{"formula": "ZrGeO₄", "sg": "Cmmm, #65", "case": "at 6 GPa", "xc": "PW91", "average volume per atom [Å^3/atom]": 11.1, "observed": "ZrGeO4 (I41/a) at ambient pressure: volume 10.41 Å³/atom (diffraction)"}
{"formula": "PbInTe", "sg": "R3̄m, #166", "case": "at 4.5 GPa", "xc": "rev-vdW-DF2", "average volume per atom [Å^3/atom]": 33.5}